carbon dioxide-V by DFT-LDA => elastic stiffness c33 321.9 GPa, elastic stiffness c44 181.5 GPa, Hill-averaged Poisson ratio 0.180, longitudinal sound speed in the polycrystalline material 10.08 km s⁻¹, shear sound speed (polycrystalline) 6.292 km s⁻¹, Debye temperature ΘD from the average sound velocity 1061 K [lab value: CO2 (Pa-3): Poisson's ratio = 0.26 (80 K), longitudinal speed of sound = 2.9 km/s (80 K, sound velocity measurement by Yamashita and Kato), transverse speed of sound = 1.65 km/s (80 K, sound velocity measurement by Yamashita and Kato); CO2 (solid, Pa-3): Debye temperature = 140 K (calorimetric, from low-temperature heat capacity)]
Y3PSb2 (space group P-3m1) by DFT (PBEsol) => elastic stiffness c33 113.2 GPa, elastic stiffness c44 63.74 GPa, Hill-averaged Poisson ratio 0.258, longitudinal sound speed in the polycrystalline material 4.765 km s⁻¹, shear sound speed (polycrystalline) 2.720 km s⁻¹, Debye temperature ΘD from the average sound velocity 303.0 K
NaRb2P (space group P63/mmc) by DFT (PBEsol) => elastic stiffness c33 19.02 GPa, elastic stiffness c44 10.32 GPa, Hill-averaged Poisson ratio 0.252, longitudinal sound speed in the polycrystalline material 3.165 km s⁻¹, shear sound speed (polycrystalline) 1.823 km s⁻¹, Debye temperature ΘD from the average sound velocity 187.8 K
Ca2SeF2 (space group P-3m1) by DFT-LDA => elastic stiffness c33 142.8 GPa, elastic stiffness c44 50.40 GPa, Hill-averaged Poisson ratio 0.264, longitudinal sound speed in the polycrystalline material 5.808 km s⁻¹, shear sound speed (polycrystalline) 3.290 km s⁻¹, Debye temperature ΘD from the average sound velocity 422.2 K
Ti2Si (space group I4/mcm), in the unit cell of Ti2Ge by DFT (PBEsol) => elastic stiffness c33 239.7 GPa, elastic stiffness c44 116.0 GPa, Hill-averaged Poisson ratio 0.201, longitudinal sound speed in the polycrystalline material 7.558 km s⁻¹, shear sound speed (polycrystalline) 4.626 km s⁻¹, Debye temperature ΘD from the average sound velocity 606.1 K
Mo2Sb3 (space group R-3c) by DFT (PBEsol) => elastic stiffness c33 140.6 GPa, elastic stiffness c44 93.74 GPa, Hill-averaged Poisson ratio 0.407
InAgZr (space group P-62m) by DFT (PBEsol) => elastic stiffness c33 132.0 GPa, elastic stiffness c44 64.57 GPa, Hill-averaged Poisson ratio 0.316, longitudinal sound speed in the polycrystalline material 4.475 km s⁻¹, shear sound speed (polycrystalline) 2.323 km s⁻¹, Debye temperature ΘD from the average sound velocity 286.0 K
TiHf2Ge2 (space group P4/mbm) by DFT (PBEsol) => elastic stiffness c33 223.6 GPa, elastic stiffness c44 120.7 GPa, Hill-averaged Poisson ratio 0.233, longitudinal sound speed in the polycrystalline material 5.103 km s⁻¹, shear sound speed (polycrystalline) 3.009 km s⁻¹, Debye temperature ΘD from the average sound velocity 382.1 K
Sc2PSb (space group P63/mmc), on the lattice of Sc2PBi by HSE06 hybrid DFT => elastic stiffness c33 144.1 GPa, elastic stiffness c44 66.28 GPa, Hill-averaged Poisson ratio 0.232, longitudinal sound speed in the polycrystalline material 5.640 km s⁻¹, shear sound speed (polycrystalline) 3.332 km s⁻¹, Debye temperature ΘD from the average sound velocity 389.2 K
ordered LaP0.5As0.5 (space group P4/mmm) by DFT (PBEsol) => elastic stiffness c33 175.8 GPa, elastic stiffness c44 30.51 GPa, Hill-averaged Poisson ratio 0.252, longitudinal sound speed in the polycrystalline material 4.816 km s⁻¹, shear sound speed (polycrystalline) 2.773 km s⁻¹, Debye temperature ΘD from the average sound velocity 303.4 K
Ta2NbGa2 (space group P4/mbm) by DFT (PBEsol) => elastic stiffness c33 293.7 GPa, elastic stiffness c44 145.1 GPa, Hill-averaged Poisson ratio 0.254, longitudinal sound speed in the polycrystalline material 5.349 km s⁻¹, shear sound speed (polycrystalline) 3.072 km s⁻¹, Debye temperature ΘD from the average sound velocity 400.9 K
Pb7Nb10 (space group P-31m) by DFT (PBEsol) => elastic stiffness c33 133.5 GPa, elastic stiffness c44 57.13 GPa, Hill-averaged Poisson ratio 0.326, longitudinal sound speed in the polycrystalline material 3.965 km s⁻¹, shear sound speed (polycrystalline) 2.015 km s⁻¹, Debye temperature ΘD from the average sound velocity 245.2 K